In experiments on Li3AsO4 (Pnma), a = 10.76 Å (X-ray powder diffraction, on the paper's own axes). In experiments on unstrained Li3AsO4 (orthorhombic, Pnma), the density is 3.07 g/cm³. With PBE, we obtain for gamma-Li3AsO4 ((001)-plane biaxial strain: +1.5%) a lattice constant a of 11.05 Å, a lattice constant b of 6.438 Å, a lattice constant c of 5.089 Å, a density of 2.929 g/cm³, a mean distance to the nearest neighbour of 1.820 Å and a shortest distance from As to its first shell of neighbours of 1.723 Å.
When unstrained Sc2O3 (cubic, Ia-3) is measured, the density is 3.86 g/cm³ (293 K). Calculations on Sc2O3 [R3m] (uniaxial [11-20] strain of +2.4%) with PBEsol yield a lattice constant a of 3.372 Å, a lattice constant c of 18.13 Å, a density of 3.778 g/cm³, a mean distance to the nearest neighbour of 2.038 Å, a shortest distance from Sc to its first shell of neighbours of 1.971 Å and a longest distance from Sc to its first shell of neighbours of 2.280 Å.
Calculations on LaYAl2O6 [R32] ((0001)-plane biaxial strain: -1%) with PBE yield a lattice constant a of 5.309 Å, a lattice constant c of 13.06 Å, a density of 5.902 g/cm³, a mean distance to the nearest neighbour of 1.991 Å, a shortest distance from La to its first shell of neighbours of 2.398 Å and a longest distance from La to its first shell of neighbours of 2.398 Å.
With PBE+U, we obtain for GdNi2B2 [C2/c] a lattice constant a of 8.443 Å, a lattice constant b of 5.375 Å, a lattice constant c of 6.835 Å and a β of the conventional cell of 127.0 °.
With r2SCAN, we obtain for ordered Cd0.75Zn0.25Te [Cm] ((001)-plane biaxial strain: +1.5%) a lattice constant a of 17.15 Å, a lattice constant b of 4.616 Å, a lattice constant c of 7.823 Å, a density of 5.575 g/cm³, a mean distance to the nearest neighbour of 2.758 Å and a shortest distance from Cd to its first shell of neighbours of 2.808 Å.
When PtSi (MnP type, Pnma) is measured, the density is 12.4 g/cm³. With PBEsol, we obtain for PtSi [P213] a lattice constant a of 4.899 Å, a density of 12.61 g/cm³, a mean distance to the nearest neighbour of 2.446 Å and a shortest distance from Pt to another atom of 2.446 Å.
Calculations on Ba2BiNbO6 [Amm2] (at 5 GPa) with r2SCAN (remark: doubtful: the k-mesh, or the interpolation on it, may be too coarse) yield a lattice constant a of 8.212 Å, a lattice constant b of 6.188 Å, a lattice constant c of 6.258 Å, a density of 7.023 g/cm³, a mean distance to the nearest neighbour of 2.134 Å and a shortest distance from O to its first shell of neighbours of 1.878 Å.
With PBE+D3(BJ), we obtain for B2NP [P-6m2] (at 3 GPa) a lattice constant a of 2.897 Å, a lattice constant c of 6.178 Å, a density of 2.464 g/cm³, a mean distance to the nearest neighbour of 1.672 Å, a shortest distance from B to its first shell of neighbours of 1.672 Å and a longest distance from B to its first shell of neighbours of 1.672 Å.
With r2SCAN, we obtain for MoNi [P4/mmm] (+1.6% biaxial strain in the (001) plane) a lattice constant a of 2.665 Å, a lattice constant c of 3.695 Å, a density of 9.788 g/cm³, a mean distance to the nearest neighbour of 2.639 Å, a shortest distance from Ni to its first shell of neighbours of 2.639 Å and a longest distance from Ni to its first shell of neighbours of 2.665 Å.
Experiment gives unstrained Ti (P63/mmc) a density of 4.5 g/cm³ (wire). Experiment gives unstrained Ti (hcp (A3), P63/mmc) a = 2.95, c = 4.7 Å. With PBEsol, we obtain for alpha-Ti [P63/mmc] ((0001)-plane biaxial strain: +1.6%) a lattice constant a of 2.943 Å, a lattice constant c of 4.518 Å, a density of 4.691 g/cm³, a mean distance to the nearest neighbour of 2.827 Å, a shortest distance from Ti to its first shell of neighbours of 2.827 Å and a longest distance from Ti to its first shell of neighbours of 2.943 Å.
With r2SCAN, we obtain for NaScTe2 [I4/mcm] (at 1 GPa) a lattice constant a of 8.126 Å, a lattice constant c of 7.386 Å, a density of 4.401 g/cm³, a mean distance to the nearest neighbour of 2.978 Å and a mean distance from the Sc site to its 4 nearest neighbours of 2.804 Å.
Calculations on Mg5In [P-62m] (-0.75% uniaxial strain along [0001]) with PBE yield a lattice constant a of 5.570 Å, a lattice constant c of 5.114 Å, a density of 2.856 g/cm³, a mean distance to the nearest neighbour of 3.160 Å, a shortest distance from In to its first shell of neighbours of 3.161 Å and a longest distance from In to its first shell of neighbours of 3.216 Å.
With LDA, we obtain for WMo6CrN8 [Pm] a lattice constant a of 4.848 Å, a lattice constant b of 2.799 Å, a lattice constant c of 11.17 Å, a density of 10.12 g/cm³, a mean distance to the nearest neighbour of 2.105 Å and a β of the conventional cell of 90.03 °.
Calculations on Ho4Ni3Ge12 [Pmm2] with PBE yield a lattice constant a of 4.049 Å, a lattice constant b of 4.066 Å and a lattice constant c of 21.52 Å.
With PBEsol, we obtain for a two-dimensional (2D) nanosheet of WSe2 a lattice constant a of 3.273 Å, a mean distance to the nearest neighbour of 2.525 Å and a height between the outermost atoms of 3.350 Å.
With PBEsol, we obtain for ordered Mg0.5Zn0.5O [P3m1] (uniaxial [0001] strain of -1.5%) a lattice constant a of 3.283 Å, a lattice constant c of 5.053 Å, a density of 4.284 g/cm³, a mean distance to the nearest neighbour of 1.972 Å, a shortest distance from Mg to its first shell of neighbours of 1.964 Å and a longest distance from Mg to its first shell of neighbours of 1.987 Å.
Calculations on Cd4Mn2O7 [Cmce] with PBE+U yield a lattice constant a of 12.14 Å, a lattice constant b of 5.570 Å and a lattice constant c of 9.933 Å.
When CoB (Pnma) is measured, a = 5.25, b = 3.042, c = 3.956 Å (powder X-ray diffraction, on the paper's own axes). When CoB (orthorhombic, Pnma) at ambient pressure is measured, the density is 7.32 g/cm³. Calculations on CoB [Pnma] (at 10 GPa) with r2SCAN yield a lattice constant a of 5.055 Å, a lattice constant b of 3.018 Å, a lattice constant c of 3.855 Å, a density of 7.877 g/cm³, a mean distance to the nearest neighbour of 1.937 Å and a shortest distance from B to its first shell of neighbours of 1.825 Å.
Measurements on unstrained CuZr (amorphous) find a density of 7.3 g/cm³ (melt-spun metallic glass ribbon). Calculations on CuZr [Cm] (+1.2% biaxial strain in the (100) plane) with PBEsol yield a lattice constant a of 6.341 Å, a lattice constant b of 8.262 Å, a lattice constant c of 5.419 Å, a density of 7.567 g/cm³, a mean distance to the nearest neighbour of 2.637 Å and a shortest distance from Cu to its first shell of neighbours of 2.538 Å.
Calculations on HfTiSiGe [Pmm2] (at 2 GPa) with PBE yield a lattice constant a of 3.793 Å, a lattice constant b of 7.501 Å, a lattice constant c of 4.694 Å, a density of 8.134 g/cm³, a mean distance to the nearest neighbour of 2.637 Å and a shortest distance from Hf to its first shell of neighbours of 2.735 Å.
Calculations on ordered Sn0.5Si0.5O2 [C2] ((100)-plane biaxial strain: -3%) with PBE yield a lattice constant a of 5.368 Å, a lattice constant b of 9.146 Å, a lattice constant c of 8.733 Å, a density of 3.266 g/cm³, a mean distance to the nearest neighbour of 1.705 Å and a shortest distance from Si to its first shell of neighbours of 1.619 Å.
Calculations on PdNiSi2 [Pmn21] ((100)-plane biaxial strain: -1%) with PBE yield a lattice constant a of 3.454 Å, a lattice constant b of 5.380 Å, a lattice constant c of 5.861 Å, a density of 6.748 g/cm³, a mean distance to the nearest neighbour of 2.353 Å and a shortest distance from Ni to its first shell of neighbours of 2.356 Å.
Measurements on unstrained FePt2Ni (ferronickelplatinum, P4/mmm) find a density of 15.39 g/cm³. Calculations on FePt2Ni [Pmmm] (uniaxial [001] strain of -2.4%) with PBEsol yield a lattice constant a of 2.678 Å, a lattice constant b of 3.688 Å, a lattice constant c of 5.255 Å, a density of 16.14 g/cm³, a mean distance to the nearest neighbour of 2.617 Å and a shortest distance from Fe to its first shell of neighbours of 2.628 Å.
Calculations on HfTi3O8 [C222] (-1.5% biaxial strain in the (100) plane) with PBEsol yield a lattice constant a of 5.505 Å, a lattice constant b of 9.704 Å, a lattice constant c of 5.338 Å, a density of 5.242 g/cm³, a mean distance to the nearest neighbour of 1.938 Å and a shortest distance from O to its first shell of neighbours of 1.909 Å.
With LDA, we obtain for Ba2ScGaO4F2 [I4/mmm] a lattice constant a of 5.636 Å, a lattice constant c of 8.219 Å, a density of 6.249 g/cm³ and a mean distance to the nearest neighbour of 2.147 Å.
Calculations on ZrSn3S8 [C2/m] (uniaxial [010] strain of +0.5%) with PBE+D3(BJ) yield a lattice constant a of 23.84 Å, a lattice constant b of 3.673 Å, a lattice constant c of 6.362 Å, a density of 4.331 g/cm³, a mean distance to the nearest neighbour of 2.573 Å and a shortest distance from S to its first shell of neighbours of 2.560 Å.
Calculations on HfSiC2 [P63mc] ((0001)-plane biaxial strain: -0.75%) with PBEsol yield a lattice constant a of 3.319 Å, a lattice constant c of 10.79 Å, a density of 7.438 g/cm³, a mean distance to the nearest neighbour of 1.942 Å, a shortest distance from C to its first shell of neighbours of 1.855 Å and a longest distance from C to its first shell of neighbours of 2.229 Å.
With LDA, we obtain for Co3NiSi4 [R3] (uniaxial [0001] strain of +1.2%) a lattice constant a of 6.158 Å, a lattice constant c of 7.694 Å, a density of 6.857 g/cm³, a mean distance to the nearest neighbour of 2.292 Å, a shortest distance from Ni to its first shell of neighbours of 2.309 Å and a longest distance from Ni to its first shell of neighbours of 2.700 Å.
Calculations on RuCoSi2 [P4/mmm] (at 9 GPa) with PBEsol yield a lattice constant a of 2.843 Å, a lattice constant c of 5.466 Å, a density of 8.123 g/cm³, a mean distance to the nearest neighbour of 2.406 Å, a shortest distance from Ru to its first shell of neighbours of 2.484 Å and a longest distance from Ru to its first shell of neighbours of 2.843 Å.
With PBEsol, we obtain for Ti2PdNiSi4 [Pm] (+3.6% uniaxial strain along [001]) a lattice constant a of 4.659 Å, a lattice constant b of 3.678 Å, a lattice constant c of 6.536 Å, a density of 5.537 g/cm³, a mean distance to the nearest neighbour of 2.408 Å and a shortest distance from Si to its first shell of neighbours of 2.393 Å.
As measured, LiI (Fm-3m) has a = 6 Å (rock salt, X-ray diffraction) and a density of 4.06 g/cm³ (activated scintillator). Calculations on LiI [Fm-3m] with r2SCAN yield a lattice constant a of 5.995 Å, a density of 4.127 g/cm³, a mean distance to the nearest neighbour of 2.997 Å, a shortest distance from Li to its first shell of neighbours of 2.997 Å and a longest distance from Li to its first shell of neighbours of 2.997 Å.
With PBEsol, we obtain for Y2MnFeO6 [P-6m2] (remark: not the ground state) a lattice constant a of 3.560 Å, a lattice constant c of 11.16 Å, a density of 5.215 g/cm³, a mean distance to the nearest neighbour of 1.971 Å, a shortest distance from Fe to its first shell of neighbours of 1.853 Å and a longest distance from Fe to its first shell of neighbours of 2.055 Å.